Calculated properties

DD-r2SCANH gives In substituting for Ga (site 4 of 5) in Ga5Al3Te3Se5 (P3m1) (1 in 15) a computed widest gap near the Fermi level of 1.549 eV and a computed gap between filled and empty levels of 1.549 eV. SCAN gives ordered HfS<sub>0.5</sub>Se<sub>1.5</sub> (P3m1) a computed widest gap near the Fermi level of 0.747 eV and a computed gap between filled and empty levels of 0.747 eV. When HfS0.5Se1.5 (alloy, P-3m1) is measured, the band gap is 1.35 eV (300 K, optical absorption edge).